compound, space group, case, functional, remark, result, measured
Sc2AlN3, P-3m1, -, DFT-PBEsol, -, c33 482.8 GPa; c44 146.5 GPa; VRH Poisson's ratio 0.217; longitudinal sound speed in the polycrystalline material 10.05 km s⁻¹; shear sound speed (polycrystalline) 6.042 km s⁻¹; Debye temperature from elastic wave velocities 916.3 K, -
Ti4MoC2N3, R3m, -, DFT (LDA), -, V/N 9.5 A^3/atom, -
V2Se5, I4/mmm, -, DFT-PBEsol, without LO-TO splitting, highest phonon wavenumber at q = 0 (without LO–TO splitting) 332 cm^-1, -
Ti5V2C2N5, R3m, "(0001) biaxial strain, ε = -3%", DFT-PBE, -, relative change in the (0001) interplanar spacing 2.055 %, -
MoCoB, Pnma, "(010) biaxial strain, ε = +1%", LAK, -, V/N 10.5 A^3/atom, unstrained MoCoB (Pnma): volume = 10.39 Å³/atom (diffraction)
SiGe, P-3m1, -, GFN1-xTB (tight binding), -, calculated minimum vertical band gap 1.101 eV, -
Pb2ZrNbO6, Fm-3m, -, revPBE, -, calculated E_gap 0.00 eV, -
Li2SO4, Fddd, -, DFT-PBEsol, -, calculated minimum vertical band gap 6.140 eV, -